{"formula": "Al5As3Se3", "sg": "Pmm2", "xc": "r2SCAN", "shear modulus (VRH average) [GPa]": 30.62, "Young's modulus E in the Hill approximation [GPa]": 76.98, "Poisson's ratio from the Hill-averaged bulk and shear moduli": 0.257, "aggregate compressional wave velocity VP [km s⁻¹]": 5.003, "shear sound speed (polycrystalline) [km s⁻¹]": 2.860, "ΘD (elastic) [K]": 327.7}
{"formula": "MgPb7Se7S", "sg": "Cm", "xc": "PET-OMAD-S (machine-learned potential)", "shear modulus (VRH average) [GPa]": 23.22, "Young's modulus E in the Hill approximation [GPa]": 60.05, "highest Γ-point phonon frequency of the simulation cell [1/cm]": 198.4, "mixing energy relative to MgPb7Se8 and MgPb7S8 in the C2/m structure [meV atom⁻¹]": 2.801, "Poisson's ratio from the Hill-averaged bulk and shear moduli": 0.293, "aggregate compressional wave velocity VP [km s⁻¹]": 3.170}
{"formula": "LaAuAsH", "sg": "P3m1", "xc": "PET-OMat-S+D3(BJ) (machine-learned potential)", "shear modulus (VRH average) [GPa]": 43.09, "Young's modulus E in the Hill approximation [GPa]": 110.8, "elastic constant C11 [GPa]": 174.8, "elastic constant C12 [GPa]": 70.83, "elastic constant C13 [GPa]": 58.07, "elastic constant C33 [GPa]": 94.81}
{"formula": "Sr2Ag2In", "sg": "P4/mbm", "xc": "PET-MAD-S 1.6 (machine-learned potential)", "shear modulus (VRH average) [GPa]": 13.96, "Young's modulus E in the Hill approximation [GPa]": 36.86, "elastic constant C11 [GPa]": 41.78, "elastic constant C12 [GPa]": 31.08, "elastic constant C13 [GPa]": 27.92, "elastic constant C33 [GPa]": 50.08}
{"formula": "NaLiMgCoF6", "sg": "R3", "xc": "r2SCAN", "shear modulus (VRH average) [GPa]": 37.27, "Young's modulus E in the Hill approximation [GPa]": 96.83, "elastic constant C11 [GPa]": 128.8, "elastic constant C12 [GPa]": 55.83, "elastic constant C13 [GPa]": 57.52, "elastic constant C33 [GPa]": 123.6}
{"formula": "BaSr2Ga2Si2", "sg": "Immm", "xc": "PET-OMat-S (machine-learned potential)", "shear modulus (VRH average) [GPa]": 27.93, "Young's modulus E in the Hill approximation [GPa]": 67.76, "Poisson's ratio from the Hill-averaged bulk and shear moduli": 0.213, "aggregate compressional wave velocity VP [km s⁻¹]": 4.262, "shear sound speed (polycrystalline) [km s⁻¹]": 2.573, "ΘD (elastic) [K]": 277.0}
{"formula": "K4Pt2Te3Se", "sg": "Cm", "xc": "PET-OMAD-S (machine-learned potential)", "shear modulus (VRH average) [GPa]": 10.58, "Young's modulus E in the Hill approximation [GPa]": 27.71, "highest Γ-point phonon frequency of the simulation cell [1/cm]": 196.2, "mixing energy relative to K2PtTe2 and K2PtSe2 in the Immm structure [meV atom⁻¹]": 8.378, "Poisson's ratio from the Hill-averaged bulk and shear moduli": 0.310, "aggregate compressional wave velocity VP [km s⁻¹]": 2.647}
{"formula": "scheelite-type lead molybdate", "measured": "shear modulus 25 GPa (wulfenite, single crystal, 298 K, isotropic average), Young's modulus 66 GPa, C11 109.2 GPa (single crystal), C12 68 GPa (ultrasound velocities), C13 53 GPa (wulfenite, 298 K), C33 95.2 GPa (experiment of Gabrielyan 1975)", "xc": "r2SCAN", "shear modulus (VRH average) [GPa]": 26.99, "Young's modulus E in the Hill approximation [GPa]": 72.39, "elastic constant C11 [GPa]": 114.6, "elastic constant C12 [GPa]": 70.96, "elastic constant C13 [GPa]": 54.66, "elastic constant C33 [GPa]": 99.77}
{"formula": "Ba3MoO6", "sg": "R-3", "xc": "PET-MAD-S 1.6+D3(BJ) (machine-learned potential)", "shear modulus (VRH average) [GPa]": 23.72, "Young's modulus E in the Hill approximation [GPa]": 65.56, "elastic constant C11 [GPa]": 132.5, "elastic constant C12 [GPa]": 69.95, "elastic constant C13 [GPa]": 75.62, "elastic constant C33 [GPa]": 126.7}
{"formula": "Ag4Au4Sn", "sg": "Imm2", "xc": "SevenNet-l3i5 (machine-learned potential)", "shear modulus (VRH average) [GPa]": 10.71, "Young's modulus E in the Hill approximation [GPa]": 31.01, "highest Γ-point phonon frequency of the simulation cell [1/cm]": 123.1, "mixing energy relative to Au8Sn and Ag8Sn in the I4/mmm structure [meV atom⁻¹]": -36.23, "Poisson's ratio from the Hill-averaged bulk and shear moduli": 0.448, "aggregate compressional wave velocity VP [km s⁻¹]": 2.925}
{"formula": "Nb4CoPtAl6", "sg": "P-3m1", "xc": "MACE-MPA-0 (machine-learned potential)", "shear modulus (VRH average) [GPa]": 89.02, "Young's modulus E in the Hill approximation [GPa]": 226.4, "highest Γ-point phonon frequency of the simulation cell [1/cm]": 441.4, "mixing energy relative to Nb2CoAl3 and Nb2PtAl3 in the P63/mmc structure [meV atom⁻¹]": 3.374, "Poisson's ratio from the Hill-averaged bulk and shear moduli": 0.271, "aggregate compressional wave velocity VP [km s⁻¹]": 6.356}
{"formula": "CsSnBiI5Br", "sg": "Cc", "xc": "PET-OMAD-S+D3(BJ) (machine-learned potential)", "shear modulus (VRH average) [GPa]": 5.20, "Young's modulus E in the Hill approximation [GPa]": 14.15, "highest Γ-point phonon frequency of the simulation cell [1/cm]": 149.8, "Poisson's ratio from the Hill-averaged bulk and shear moduli": 0.361, "aggregate compressional wave velocity VP [km s⁻¹]": 2.053, "shear sound speed (polycrystalline) [km s⁻¹]": 0.958}